crystal  space group  system  theory  remark  result  lab value
Ca2BN2F  Pnma, no. 62  (001) slab, 9.9 Å film  HSE  -  theoretical band gap 3.5 eV  -
delta′-Ti2N  I41/amd  Sr substituting for Ti, 1 in 20  TM  -  density of states within about 0.4 eV of the Fermi level 0.559 states/eV per atom  -
Rh-Ni compound RhNi3  Pm-3m, no. 221  (111) slab, 6.2 Å film  GGA-PBEsol  -  theoretical band gap 0.0 eV  -
tantalum niobium germanide (TaNbGe)  Pnma, no. 62  (001) slab, 8.4 Å film  HSE  -  work function 4.3 eV  -
NaSeAsS  Cc  Rb substituting for Na, 1 in 8  HISS  -  theoretical widest gap near the Fermi level 1.992 eV; theoretical gap between filled and empty levels 1.992 eV  -
Ca-Pt-Al-Sn compound Ca3PtAl3Sn2  P-62m, no. 189  -  r2SCAN+SOC  -  theoretical band gap 0.0 eV  -
Cr-Co compound CrCo3  Pm-3m, no. 221  -  rev-vdW-DF2  -  density of states within about 0.4 eV of the Fermi level 1.333 states/eV per atom; spin polarisation near the Fermi level -25.01 %; largest spin moment on one atom 0.934 μB  -
AgHgPS4  I-4, no. 82  -  r²SCAN  -  volume 25 Å³ per atom  -
tantalum niobium boride (Ta3Nb3B8)  P-1, no. 2  -  PET-MAD-S 1.6 (machine-learned potential)  -  energy of formation -0.8 eV per atom  -
MgCd4Se2Te3  Cm, no. 8  -  MACE-MPA-0+D3(BJ) (machine-learned potential)  -  bulk modulus 42 GPa  -
Ba-Ca-Zn-Sn compound BaCaZn2Sn2  P-3m1, no. 164  -  GGA-PBEsol  -  energy of formation -0.6 eV per atom  -
cadmium zinc selenide (Cd3Zn5Se8)  Pmm2, no. 25  H_i (q = 0), 32-atom cell  r²SCAN  -  net spin moment of the cell 1 μB  -
La2MnZnN  P4/mmm  neutral Zn vacancy, 30-atom cell  SOGGA11  -  density of states within about 0.4 eV of the Fermi level 0.804 states/eV per atom; net spin moment of the cell 0.000 μB; largest spin moment on one atom 2.638 μB  -
palladium tin phosphide (Pd7SnP2)  Fmmm, no. 69  -  HISS  -  theoretical band gap 0.0 eV  -
Zr-Rh compound Zr8Rh  I4/mmm, no. 139  -  GGA-PBEsol  -  volume 21 Å³ per atom  -
yttrium platinum selenide (Y7Pt2Se2)  Imm2, no. 44  Vac_Y (q = 0) (next to 2 Pt and 2 Se), 33-atom cell  HSE  -  density of states within about 0.4 eV of the Fermi level 0.597 states/eV per atom  -
rocksalt indium(II) telluride  -  Lu_In, 1 in 16  r2SCAN+SOC  doubtful: it includes the strain energy of another functional's geometry  substitution energy -2.2 eV  -
SrAlSiH  P3m1  (11-20) surface, 4.2 Å film  GW (G0W0 from r2SCAN)  -  theoretical band gap 1.8 eV  bulk SrAlSiH (P3m1): band gap = 0.63 eV (powder, optical absorption)
hafnium tantalum titanium selenide (HfTaTi2Se8)  Cm, no. 8  -  r2SCAN+D3(BJ)  -  mean spacing of the layers 6.147 Å  -
Ca-Co-Sn compound CaCo2Sn2  I4/mmm, no. 139  (100) slab, 8.3 Å film  vdW-DF-cx+SOC  -  net moment 0.4 μB per atom  -
lithium silver molybdenum oxide (LiAgMoO4)  I-4, no. 82  -  GGA-PBEsol  doubtful  hole mass (harmonic mean over directions) 8.995 m_e  -
magnesium rhodium silicide (MgRh2Si)  P4/mmm, no. 123  Rh_Mg (q = 0), 32-atom cell  GGA-PBEsol  -  density of states within about 0.4 eV of the Fermi level 0.374 states/eV per atom  -
Pb4SnSe4Te  Cm, no. 8  Pb_Se (q = 0) (site 2 of 4), 30-atom cell  GGA-PBEsol  -  theoretical gap between filled and empty levels 0.000 eV  -
YFBr2  Immm, no. 71  -  HSE06+D3  -  volume 30 Å³ per atom  -
BaVAs2O8  C2/m  (100) surface, 4.1 Å film  HSE  -  net moment 0.1 μB per atom  -
titanium palladium silicide (TiPdSi)  Pnma, no. 62  -  r²SCAN  -  lattice constant a 6.335 Å; lattice constant b 3.767 Å; lattice constant c 7.389 Å  a = 6.324, b = 3.779, c = 7.394 Å (quoted from experiment, on the paper's own axes)
barium strontium ruthenium oxide (Ba3SrRu4O12)  Pm, no. 6  Sc_Ba (site 2 of 3), 1 in 6  GGA-PBEsol  doubtful  net spin moment of the cell 11.66 μB  -
Cs6RbKAu4P4  Cm  -  r2SCANh  -  theoretical band gap 1.4 eV  -
Ti-Ta-W compound TiTa2W8  C2/m, no. 12  (100) slab, 15.6 Å film  r2SCAN+SOC  -  density of states within about 0.2 eV of the Fermi level 0.657 states/eV per atom  -
beryllium zinc telluride (BeZn3Te4)  P-43m, no. 215  I_Te, 1 in 16  PET-OMat-S+D3(BJ) (machine-learned potential)  -  substitution energy 0.5 eV  -
Sc2Se3 (scandium sesquiselenide)  P21/m, no. 11  (100) slab, 13.0 Å film  r²SCAN  -  surface energy 0.7 J/m²  -
calcium manganese vanadium oxide (Ca2MnV2O8)  C2/m, no. 12  -  r²SCAN  -  energy of formation -2.8 eV per atom  -